Computed values

We ran r2SCAN on MgMnSe2 [P-4m2, #115] and found that its site magnetic moment (max.) is 4.28 μB, its saturation magnetization is 0.00 T and its energy advantage of parallel spin alignment over the best alternative arrangement is -75 meV per magnetic atom.
We ran HSE06 on BaCO3 [P-42_1m, #113] and found that its volume is 13.8 Å^3/atom. Measurements on BaCO3 (Pnma) find a volume of 15.19 Å³/atom (diffraction).
When rock-salt AgBr [Fm-3m] is calculated with r²SCAN+rVV10, the calculated energy band gap is 1.24 eV. Experimentally, it has a band gap of 2.68 eV.
We ran r²SCAN+rVV10 on H2O [P4_2nm, #102] (spin-restricted) and found that its volume is 6.1 Å^3/atom. As measured, H2O (R-3) has a volume of 8.32 Å³/atom (diffraction).
We ran r2SCAN on Co3Ni2Pt [C2/m, #12] and found that its calculated energy band gap is 0.00 eV.
When Li2CaAs2 [I4/mmm, #139] is calculated with r²SCAN+rVV10, the volume is 18.9 Å^3/atom.
We ran r2SCAN on CsAuO2 [Cmcm, #63] and found that its high-frequency dielectric constant ε_∞ (r2SCAN) is 3.36.
When Ba2VSeS4 [C2/m] is calculated with r²SCAN+rVV10, the formation energy per atom is -1.67 eV/atom.
We ran HSE06 on Cd2TeI2 [P3m1, #156] and found that its calculated lowest direct bandgap is 1.30 eV.
We ran r²SCAN+rVV10 on HgIBr [Pmc2_1, #26] and found that its net spin moment is 0.00 μB/atom.
We ran r2SCAN on VTc3Ru2Rh2 [Pmm2] and found that its shear modulus μ is 152 GPa and its tensile modulus is 391 GPa.
When LaNi2GaSi [I4mm] is calculated with r2SCAN, the bulk modulus K is 107 GPa.